HSE06 gives rhombohedral AlIn₂LaO₆ (R3̄) a ΔHf of -2.39 eV atom⁻¹.
PBEsol gives rhombohedral F₆HfHg (R3̄) a ΔHf of -2.86 eV atom⁻¹.
MACE-MPA-0 (machine-learned potential) gives Ta3V (Cmcm) a ΔHf of 0.03 eV atom⁻¹.
MS-B86bl predicts that orthorhombic BeCd₂SeTe₃Zn (Amm2) has a ΔHf of -0.44 eV atom⁻¹.
r2SCAN+SOC gives Y2AsBi (P4/nmm) a ΔHf of -1.01 eV atom⁻¹.
GAM predicts that triclinic Ba₄S₇SeSn₂ (P1) has a ΔHf of -1.27 eV atom⁻¹.
r2SCAN predicts that hexagonal AgAl₃Ca₃Sn₂ (P6̄2m) has a ΔHf of -0.49 eV atom⁻¹.
MACE-MPA-0 (machine-learned potential) predicts that rhombohedral AlO₆Sc₃ (R3) has a ΔHf of -3.51 eV atom⁻¹.
WC gives Cs2H2SSe (Pm) (remark: doubtful: it includes the strain energy of another functional's geometry) a ΔHf of -0.76 eV atom⁻¹.
PBEsol predicts that Rh4Sn7Pb (P-43m) has a ΔHf of -0.39 eV atom⁻¹.
r2SCAN predicts that monoclinic N₃Nb₃PTa (Cm) has a ΔHf of -1.06 eV atom⁻¹.
PBEsol predicts that tetragonal Au₂RhSc (P4/mmm) has a ΔHf of -0.71 eV atom⁻¹.
rSCAN predicts that YScN2 (Pmmn) (remark: doubtful: it includes the strain energy of another functional's geometry) has a ΔHf of -2.07 eV atom⁻¹.
OFR2 predicts that tetragonal Ge₂NiYZn (I4̄m2) (remark: doubtful: it includes the strain energy of another functional's geometry) has a ΔHf of -0.59 eV atom⁻¹.
HSE06 gives rhombohedral AlC₂CsS₆ (R3̄) a ΔHf of -0.28 eV atom⁻¹.
LDA predicts that rhombohedral Bi₂CdO₆Pb (R3) has a ΔHf of -1.20 eV atom⁻¹.
PBEsol gives trigonal In₃PSb₂ (P3m1) a ΔHf of -0.07 eV atom⁻¹.
LDA gives tetragonal CrHf₄ (I4/m) (remark: doubtful: it includes the strain energy of another functional's geometry) a ΔHf of 0.08 eV atom⁻¹.
LDA predicts that tetragonal AgInSe₄Sn (I4̄) has a ΔHf of -0.34 eV atom⁻¹.
rSCAN gives rhombohedral F₆PdSn (R3̄) (remark: doubtful: it includes the strain energy of another functional's geometry) a ΔHf of -2.11 eV atom⁻¹.
PBEsol predicts that monoclinic HfSe₁₂Sn₅ (C2) has a ΔHf of -0.38 eV atom⁻¹.
PBEsol gives In5P2AsBi2 (R3m) a ΔHf of -0.03 eV atom⁻¹.
RPA@r2SCAN predicts that RuNi (P-3m1) has a ΔHf of 0.11 eV atom⁻¹.
HSE06 predicts that cubic CuNi₄Ti (F4̄3m) has a ΔHf of -0.13 eV atom⁻¹.
SevenNet-0 (machine-learned potential) predicts that TaRhNi4 (F-43m) has a ΔHf of -0.31 eV atom⁻¹.
HSE06 gives tetragonal Cu₂In₂PdPtZr₂ (P4̄m2) a ΔHf of -0.68 eV atom⁻¹.
HSE06 predicts that rhombohedral Be₂CdSe₅Zn₂ (R3m) (remark: doubtful: it includes the strain energy of another functional's geometry) has a ΔHf of -0.80 eV atom⁻¹.
PET-OMAD-S (machine-learned potential) gives orthorhombic HfPd (Pmma) (remark: doubtful: it relaxed to a cell whose proportions differ from the given one's by over 8%) a ΔHf of -0.64 eV atom⁻¹. As measured, HfPd (Cmcm) has a formation enthalpy of -134.8 kJ/mol, or -0.6986 eV/atom (high-temperature mixing calorimetry at 1400 K).
r2SCAN predicts that monoclinic AgCuSc₂Se₄ (Cm) has a ΔHf of -1.26 eV atom⁻¹.
LDA predicts that monoclinic Ba₂Cd₂Cu₂S₅ (C2/m) (remark: doubtful: it includes the strain energy of another functional's geometry) has a ΔHf of -1.13 eV atom⁻¹.
SevenNet-l3i5 (machine-learned potential) gives tetragonal Ba₄CaO₅ (I4/m) a ΔHf of -2.54 eV atom⁻¹.
r2SCAN predicts that ZrNb5N6 (P-6m2) has a ΔHf of -1.39 eV atom⁻¹.